Computed values

Calculations on GeSe4Zn2 (space group I-42m) with HSE06 yield a calculated Eg^dir of 2.52 eV.
With HSE06, we obtain for B4C (space group Cm) a calculated Eg^dir of 4.14 eV, a D_calc of 2.56 g/cm3 and an energy relative to competing phases of -66 meV per atom. Experiment gives B4C (R-3m) a density of 2.52 g/cm³ (pore-free). Experiment gives B4C (rhombohedral, R-3m) a band gap of 2.1 eV (298 K, listed as direct).
With HSE06, we obtain for O4VZr (space group P2/c) a calculated Eg^dir of 3.02 eV and a calculated band-gap energy (incl. SOC) of 2.93 eV.
With HSE06, we obtain for Li8O6Pd (space group R-3) a calculated Eg^dir of 3.51 eV and a calculated band-gap energy (incl. SOC) of 3.52 eV.
Calculations on GeSTe (space group P2_1/c) with HSE06 yield a calculated Eg^dir of 2.07 eV.
Calculations on B-Gd2O3 with HSE06 yield a calculated Eg^dir of 5.51 eV and a calculated band-gap energy (incl. SOC) of 5.31 eV. When Gd2O3 (C2/m) is measured, the optical gap is 5.1 eV (roughly, at an unstated temperature, by electron energy-loss spectroscopy, on a thinned polycrystal).
With HSE06, we obtain for K3SiTe3 (space group C2/m) a calculated Eg^dir of 2.88 eV.
With HSE06, we obtain for chalcostibite CuS2Sb a calculated Eg^dir of 1.68 eV and a calculated band-gap energy (incl. SOC) of 1.61 eV. As measured, it has a smallest direct gap of 1.41 eV (orthorhombic chalcostibite, powder, UV-VIS-NIR diffuse reflectance) and a band gap of 1.5 eV.